cubic BaTiO$_{3}$ [Pm$\bar{3}$m] | PET-MAD-S 1.6 (machine-learned potential) | average volume per atom: 13 Å³/atom; vs experiment: volume = 13.14 Å³/atom (298 K, diffraction)
HfGeO$_{4}$ [P$\bar{4}$m2] | DFT-PBE | conduction-band effective mass: 0.24 m_e
cubic PbHfO$_{3}$ [Pm$\bar{3}$m], Pmmm initial structure | mBJ | calculated smallest direct gap: 3.566 eV; vs experiment: PbHfO3 (perovskite, Pbam): band gap = 3.4 eV (optical measurement)
ZrBr$_{4}$ [P2/c], under biaxial strain of -1.5% in the (001) plane | DFT (LDA) | average volume per atom: 28 Å³/atom
L10 NiFe | DFT (LDA) | average volume per atom: 10 Å³/atom; vs experiment: volume = 11.49 Å³/atom (diffraction)
W4Mo2Ir3Ag3 [Pm], -3% biaxial strain in the (001) plane | DFT-PBEsol | average volume per atom: 15 Å³/atom
ordered Cd$_{0.25}$Hg$_{0.75}$Se$_{0.25}$Te$_{0.75}$ [Pmm2] | DFT-PBEsol | mass density: 7.400 g/cc | ⟨d$_{NN}$⟩: 2.742 Å | cell parameter a: 4.539 Å | cell length b: 9.082 Å | c lattice constant: 6.401 Å | ⟨d$_{NN}$⟩ (Hg site, 4-fold coordination): 2.790 Å
ordered Si$_{0.5}$Ge$_{0.5}$ [P3m1], (10$\bar{1}$0) biaxial strain, ε$_{∥}$ = +2%, ε$_{⊥}$ = 0 | GFN1-xTB (tight binding) | E(ε) − E(0): 9.883 meV per atom | average in-plane normal stress (+ tensile, − compressive): 3.239 GPa
Ti$_{4}$CN$_{3}$ [C2/m] | DFT (r2SCAN) (remark: doubtful: it includes the strain energy of another functional's geometry) | ΔE$_{f}$: -1.7 eV atom⁻¹
ordered Mg$_{0.5}$Zn$_{0.5}$Ga$_{2}$O$_{4}$ [F$\bar{4}$3m] | DFT-PBE | harmonic mean of the directional hole effective masses: 2.529 m_e
Ba2CrVS6 [P-3m1], on the lattice of Ba2TiVS6 | WC | total magnetic moment per atom: 0.3 μB/atom
ordered Cd$_{0.5}$Zn$_{0.5}$Se [P3m1], under biaxial strain of -0.5% in the (0001) plane | DFT-PBEsol | cell parameter a: 4.108 Å | c lattice constant: 6.864 Å | mass density: 5.558 g/cc | ⟨d$_{NN}$⟩: 2.490 Å | d$_{min}$(Se–first shell): 2.438 Å | d$_{max}$ from Se to its first coordination shell: 2.624 Å
B2 MgAu | revPBE | average volume per atom: 18 Å³/atom; vs experiment: volume = 17.31 Å³/atom (diffraction)
MoReS2Te2, sheet | DFT-PBEsol (remark: doubtful) | electron work function: 3.8 eV
TlNa$_{2}$AgO$_{2}$ [I4mm] | DFT-PBE | harmonic mean of the directional hole effective masses: 1.128 m_e
GaS [R$\bar{3}$m], under biaxial strain of -1.2% in the (0001) plane | r²SCAN+rVV10 (remark: without LO-TO splitting) | highest optical phonon frequency at Γ: 374 cm⁻¹; vs experiment: GaS (3R rhombohedral R-3m): highest zone-centre phonon = 362 cm⁻¹ (film, Raman)
Cu$_{2}$Se [Pn$\bar{3}$m], P = 3 GPa | DFT-PBE | conduction-band effective mass: 0.35 m_e
ordered W$_{0.25}$Mo$_{0.75}$O$_{2}$ [Pmm2] | rev-vdW-DF2 | ΔE$_{f}$: -2.1 eV atom⁻¹
CdMnZnS3 [Imm2] | PET-OMat-S (machine-learned potential) (remark: not the ground state) | frequency of the lowest Γ-point optical mode (negative values denote imaginary frequencies): 57.27 cm⁻¹
KMgSb [P4/nmm] | GW (G₀W₀@PBE) | calculated smallest direct gap: 2.163 eV
MnFeGe$_{4}$ [I422], under biaxial strain of +2% in the (100) plane | SevenNet-l3i5 (machine-learned potential) | E(ε) − E(0): 5.674 meV per atom | average in-plane normal stress (+ tensile, − compressive): 3.006 GPa
Ca$_{2}$BiTaO$_{6}$ [I4/m] | DFT-PBE | calculated band-gap energy: 2.4 eV
SbI3, sheet, +1.6% biaxial strain in its plane | PET-OMat-S (machine-learned potential) | frequency of the lowest Γ-point optical mode (negative values denote imaginary frequencies): 26.44 cm⁻¹
K$_{2}$MnS$_{2}$ [Ibam], +1.6% axial strain in the [100] direction | DFT-PBEsol | average volume per atom: 26 Å³/atom; vs experiment: unstrained K2MnS2 (Ibam): volume = 27.06 Å³/atom (diffraction)
ordered Ge$_{0.1}$Si$_{0.9}$ [R3m] | GFN1-xTB (tight binding) | conduction-band effective mass: 0.34 m_e
W4SSe7 [P3m1], +0.8% biaxial strain in the (0001) plane | GFN1-xTB (tight binding) | average volume per atom: 19 Å³/atom
CrNb$_{3}$S$_{6}$ [P6$_{3}$22], (10$\bar{1}$0) biaxial strain, ε$_{∥}$ = +1.5%, ε$_{⊥}$ = 0 | DFT-PBEsol (remark: doubtful) | near-Fermi-level density of states (DOS, window half-width ≈ 0.4 eV): 0.260 states/eV per atom | E(ε) − E(0): 5.119 meV per atom
Sn$_{2}$GeTe$_{3}$ [P$\bar{3}$m1], +2.4% strain along [1$\bar{1}$00], no Poisson relaxation | DFT-PBE | E(ε) − E(0): 4.394 meV per atom | uniaxial stress (tension positive): 1.810 GPa
BaAg4La [F-43m], on the lattice of BaMg4La | DFT-PBEsol (remark: doubtful) | ⟨d$_{NN}$⟩: 3.273 Å
RuCoSi4 [P4/mmm] | SevenNet-0 (machine-learned potential) | frequency of the lowest Γ-point optical mode (negative values denote imaginary frequencies): 98.80 cm⁻¹
PbSiF$_{6}$ [R$\bar{3}$], under biaxial strain of +0.5% in the (10$\bar{1}$0) plane | DFT (LDA) | c lattice constant: 14.01 Å | mass density: 5.756 g/cc | ⟨d$_{NN}$⟩: 1.780 Å | d$_{min}$(Pb–first shell): 2.459 Å | d$_{max}$ from Pb to its first coordination shell: 2.466 Å | lattice strain perpendicular to the (10$\bar{1}$0) planes: -0.459 %
Hg2AsF [P-6m2], -1.5% biaxial strain in the (0001) plane | DFT-PBE (remark: doubtful) | E(ε) − E(0): 3.715 meV per atom